First-principles data

crystal  symmetry  system  experiment  method  remark  result
VPd$_{2}$NiGe$_{2}$  P2$_{1}$/m  -  -  GGA-PBEsol  -  lattice constant a 6.771 Å; lattice constant b 3.391 Å; lattice constant c 7.887 Å; density 9.384 g/cm³; mean distance to the nearest neighbour 2.462 Å; β of the conventional cell 113.9 °
AgBiF$_{4}$  P4/mmm  -  -  HSE  -  lattice constant a 3.971 Å; lattice constant c 5.908 Å; density 7.003 g/cm³; mean distance to the nearest neighbour 2.412 Å; shortest distance between two atoms 2.379 Å
In4AlP4Sb  Cm  -  -  r²SCAN  -  lattice constant a 7.279 Å; lattice constant b 4.197 Å; lattice constant c 17.43 Å; density 4.611 g/cm³; mean distance to the nearest neighbour 2.530 Å; β of the conventional cell 98.03 °
Ga$_{3}$AlAs$_{4}$  P3m1  C-on-As substitution (site 1 of 4), 1/16 substitution  -  r²SCAN  -  lattice constant a 3.946 Å; lattice constant c 13.04 Å; mean distance from the doped site to its 4 nearest neighbours 2.060 Å; change in volume per atom -3.625 %
CdSe  P4$_{2}$/mnm  -  CdSe (P63mc): density 5.66 g/cm³  GGA-PBEsol  -  lattice constant a 7.413 Å; lattice constant c 4.330 Å; density 5.342 g/cm³; mean distance to the nearest neighbour 2.613 Å; mean distance from Se to its 4 nearest neighbours 2.643 Å
zinc-blende HgSe  F-43m  S substituting for Se, 1 in 27  -  r²SCAN  -  lattice constant a 6.175 Å; mean distance from the doped site to its 4 nearest neighbours 2.587 Å; change in volume per atom -0.468 %
ZrAl3  C2/m  Sc substituting for Zr, 1 in 8  -  r²SCAN  -  lattice constant a 5.656 Å; lattice constant b 5.657 Å; lattice constant c 9.058 Å; mean distance from the doped site to its 12 nearest neighbours 2.898 Å; change in volume per atom 0.078 %
LiYMo$_{3}$O$_{8}$  P3m1  S-on-O substitution (next to 1 Li), 1/24 substitution  -  r²SCAN  -  lattice constant a 5.813 Å; lattice constant c 5.253 Å; mean distance from the doped site to its nearest neighbour 2.067 Å; change in volume per atom 2.678 %
Sr$_{4}$MgZn$_{3}$  Pmm2  Ca-on-Sr substitution (next to 7 Zn), 1/16 substitution  -  r²SCAN  -  lattice constant a 4.676 Å; lattice constant b 4.720 Å; lattice constant c 11.96 Å; mean distance from the doped site to its 7 nearest neighbours 3.351 Å; change in volume per atom -1.100 %
CdZn$_{2}$O$_{3}$  Pm  -  -  r²SCAN  -  lattice constant a 5.787 Å; lattice constant b 3.315 Å; lattice constant c 8.215 Å
PtTe  R-3m  Ge-on-Pt substitution, 1/14 substitution  -  r2SCAN+rVV10  -  lattice constant a 3.975 Å; lattice constant c 20.13 Å; mean distance from the doped site to its 6 nearest neighbours 2.713 Å; change in volume per atom 0.090 %
orthorhombic FeSi$_{2}$  -  Br-on-Fe substitution (site 1 of 2), x_Br = 12.5%  -  r²SCAN  -  lattice constant a 10.85 Å; lattice constant b 7.764 Å; lattice constant c 7.696 Å; mean distance from the doped site to its 8 nearest neighbours 2.750 Å; change in volume per atom 10.58 %
Mg$_{6}$CdZnO$_{8}$  C2/m  -  -  r²SCAN  -  lattice constant a 19.96 Å; lattice constant b 3.021 Å; lattice constant c 5.246 Å; β of the conventional cell 95.16 °
La2RhIn8  Cmmm  Sn substituting for In (site 1 of 3), 1 in 24  -  r²SCAN  -  lattice constant a 6.680 Å; lattice constant b 6.703 Å; lattice constant c 12.39 Å; mean distance from the doped site to its 12 nearest neighbours 3.371 Å; change in volume per atom 0.055 %
UFe4Sn2  P42/mnm  -  -  GGA-PBEsol  doubtful  lattice constant a 7.096 Å; lattice constant c 4.447 Å; density 10.37 g/cm³; mean distance to the nearest neighbour 2.478 Å; shortest distance between two atoms 2.331 Å
alpha-YSF  P4/nmm  -  a = 3.77, c = 6.8 Å (α (PbFCl type), X-ray powder diffraction), density 4.79 g/cm³ (tetragonal PbFCl type, X-ray density)  HSE  -  lattice constant a 3.769 Å; lattice constant c 6.818 Å; density 4.800 g/cm³; mean distance to the nearest neighbour 2.563 Å; shortest distance between two atoms 2.442 Å
HfRhNi$_{2}$  P4/mmm  Ir-on-Rh substitution, 1/8 substitution  -  r²SCAN  -  lattice constant a 3.753 Å; lattice constant c 3.838 Å; mean distance from the doped site to its 12 nearest neighbours 2.673 Å; change in volume per atom 0.154 %
BiSbOS$_{2}$  Cmme  N-on-S substitution (4-fold site), 1/12 substitution  -  r2SCAN+D3(BJ)  -  lattice constant a 5.463 Å; lattice constant b 5.443 Å; lattice constant c 13.67 Å; mean distance from the doped site to its 4 nearest neighbours 2.425 Å; change in volume per atom -1.672 %
cubic NpPd$_{3}$  -  -  a = 4.095 Å (AuCu3 type)  GGA-PBEsol  -  lattice constant a 4.076 Å
Rb$_{5}$NaO$_{2}$Te  P4/mmm  Cl-on-Te substitution, 1/4 substitution  -  r²SCAN  -  lattice constant a 5.573 Å; lattice constant c 10.19 Å; mean distance from the doped site to its 12 nearest neighbours 3.805 Å; change in volume per atom -1.451 %
ScVO4  C2/c  Bi substituting for V, 1 in 4  -  HSE  -  lattice constant a 4.922 Å; lattice constant c 10.69 Å; mean distance from the doped site to its 4 nearest neighbours 1.982 Å; change in volume per atom 4.028 %
PtPdTe$_{3}$S  P3m1  -  -  r2SCAN+D3(BJ)  -  lattice constant a 3.948 Å; lattice constant c 10.01 Å; density 8.808 g/cm³; mean distance to the nearest neighbour 2.628 Å; mean spacing of the layers 10.01 Å
wolframite-type GaTaO$_{4}$  -  -  a = 4.594, b = 5.572, c = 4.968 Å (powder XRD, on the paper's own axes)  GGA-PBEsol  -  lattice constant a 4.598 Å; lattice constant b 5.575 Å; lattice constant c 4.966 Å
CaAl2O4  P21/m  Sr substituting for Ca, 1 in 4  -  HSE  -  lattice constant a 5.567 Å; lattice constant b 3.784 Å; lattice constant c 7.121 Å; mean distance from the doped site to its 7 nearest neighbours 2.489 Å; change in volume per atom 1.894 %